Simulation summary

crystal, symmetry, system, functional, V/N [Å³/atom], measured
AsFO, Cc, at 8 GPa, rVV10, 13, -
C13H10N4Te5, C2, -, rVV10, 15, -
Al6OsReU4, P-3m1, +4.5% uniaxial strain along [0001], PET-OMat-S (machine-learned potential), 18, -
W2Mo2SSe7, P3m1, +1.5% biaxial strain in the (0001) plane, r2SCAN+rVV10, 21, -
PdSn3P4, Amm2, -, DFT-PBEsol, 24, -
O6Pb2SnTi, P4mm, -, DFT (r2SCAN), 13, -
AgCuS, Cmcm, -, DFT (r2SCAN), 18, volume = 18.00 Å³/atom (diffraction)
Co8MoTaW2, P3m1, -, HISS+SOC, 12, -